1. alpha-Li₃VF₆: r²SCAN+U computed least direct gap 1.85 eV
2. α-cristobalite GeO₂: HSE06 computed least direct gap 5.45 eV; vs experiment: GeO2 (rutile, P42/mnm): optical gap = 5.35 eV (direct-allowed transition)
3. Li₂CaSiSe₄ (space group I-42m): HSE06 computed least direct gap 2.74 eV
4. Cu₂In₂Se₃S (space group C2): HSE06 computed least direct gap 0.88 eV, computed band gap with spin-orbit coupling 0.82 eV; vs experiment: CuInSe1.5S0.5 (alloy, I-42d): band gap = 1.1 eV (film, 295 K, optical transmission)
5. BaSc₂Si₃O₁₀ (space group P2₁/m): HSE06 computed least direct gap 6.88 eV, computed band gap with spin-orbit coupling 6.84 eV
6. Pb₂SiSe₄ (space group P2₁/c): HSE06 computed least direct gap 2.21 eV
7. sulvanite-type Cu₃TaSe₄ (space group P-43m): HSE06 computed least direct gap 2.98 eV
8. CaGeO3 wollastonite (space group P-1): HSE06 computed least direct gap 5.55 eV
9. CaC₂O₂N₂ (space group R3c): HSE06 computed least direct gap 5.25 eV
10. Li₂CuW₂O₈ (space group P-1): HSE06 computed least direct gap 3.85 eV, density 6.75 g/cm³, energy above competing phases 5 meV/atom
11. LiLaO₂ (space group P2₁/c): HSE06 computed least direct gap 5.47 eV
12. GeV₃O₉ (space group Cc): r²SCAN+U computed least direct gap 0.90 eV
13. Rb₃AuGe₄ (space group Pmmn): HSE06 computed least direct gap 1.50 eV, computed band gap with spin-orbit coupling 1.23 eV
14. Li₃Co₃Ti₆O₁₆ (space group P2₁): HSE06 computed least direct gap 1.14 eV
15. Cu₂ZnGeTeS₃ (space group P1): HSE06 computed least direct gap 1.52 eV, computed band gap with spin-orbit coupling 1.47 eV
16. Ca₂Ga₂O₅ (space group Ima2): r2SCAN computed least direct gap 3.00 eV
17. InGeSe₃ (space group R-3): HSE06 computed least direct gap 1.82 eV, computed band gap with spin-orbit coupling 1.40 eV
18. RbYMnWO₆ (space group P2₁): HSE06 computed least direct gap 3.40 eV, computed band gap with spin-orbit coupling 3.18 eV
19. YMoO₃ (space group Pnma): HSE06 computed least direct gap 2.67 eV, computed band gap with spin-orbit coupling 2.67 eV
20. Cs3AuPb4 (space group Pmmn): HSE06 computed least direct gap 1.18 eV, computed band gap with spin-orbit coupling 0.89 eV
21. Ag₂HgGeTeSe₃ (space group Cm): HSE06 computed least direct gap 0.36 eV, computed band gap with spin-orbit coupling 0.28 eV
22. Mg₂Cd₃TeS₄ (space group Cm): HSE06 computed least direct gap 1.85 eV
23. Ba3As2O6 (space group P-1): HSE06 computed least direct gap 4.62 eV
24. Sr₂Ca₂As₂O (space group I4/mmm): HSE06 computed least direct gap 1.77 eV